DFT results

We ran rSCAN on W2MoO9 (space group Cmmm) and found that its calculated VBM–CBM gap is 0.54 eV. When chalcopyrite BeGeP2 (+1.5% strain applied along the [001] axis) is calculated with HSE06@PBE, the calculated VBM–CBM gap is 1.48 eV. We ran PBEsol on MnS (space group R-3m) (+3% biaxial strain in the (10-10) plane, other dimensions held) and found that its calculated VBM–CBM gap is 0.53 eV. We ran HSEsol on Li2VNbO6 (space group R3) (in the Li2TaNbO6 lattice) and found that its calculated VBM–CBM gap is 3.89 eV. When Li2N2S3O3 (space group C2) (+2% uniaxial strain along [100], other dimensions held) is calculated with r2SCAN0+D4, the calculated VBM–CBM gap is 2.23 eV. We ran MS2 on Cu3NbO4 (space group P-43m) (remark: doubtful: the gap is so narrow that the bands may be crossed or inverted) and found that its calculated VBM–CBM gap is 0.06 eV. When L12 FeNi3 (space group Pm-3m) (+1% strain applied along the [111] axis) is calculated with PBE, the calculated VBM–CBM gap is 0.00 eV. We ran r2SCAN on MoCrC2 (space group P-3m1) and found that its calculated VBM–CBM gap is 0.00 eV. When CsTlHBr (space group P4mm) is calculated with PBE+rVV10L, the calculated VBM–CBM gap is 1.73 eV. We ran HSE06@PBE on BaAl2HfO6 (space group R32) and found that its calculated VBM–CBM gap is 5.05 eV. We ran HSE06 on CdI2 (space group R-3m) and found that its calculated VBM–CBM gap is 3.13 eV. In experiments on CdI2 (phase not stated), the band gap is 3.5 eV. We ran PBEsol0 on AgLiNb2O6 (space group R3) and found that its calculated VBM–CBM gap is 4.18 eV. We ran r2SCAN on Ru3O8 (space group Cmmm) and found that its calculated VBM–CBM gap is 0.00 eV. We ran optB86b-vdW on cadmium tin phosphide (space group I-42d) (in the ZnSnP2 lattice) and found that its calculated VBM–CBM gap is 0.97 eV. As measured, unstrained CdSnP2 (I-42d) has a band gap of 1.23 eV (77 K, direct, A transition, photoluminescence). We ran HSE06@PBE on wurtzite ZnTe (space group P63mc) (-2% uniaxial strain along [0001]) and found that its calculated VBM–CBM gap is 2.16 eV. In the lab, ZnTe (P63mc) shows a band gap of 2.3 eV (nanostructure, micro-photoluminescence of single nanowires at room temperature). We ran HSE06@PBE on ZrSi2O6 (space group C222) (-2% strain applied along the [010] axis) and found that its calculated VBM–CBM gap is 6.77 eV.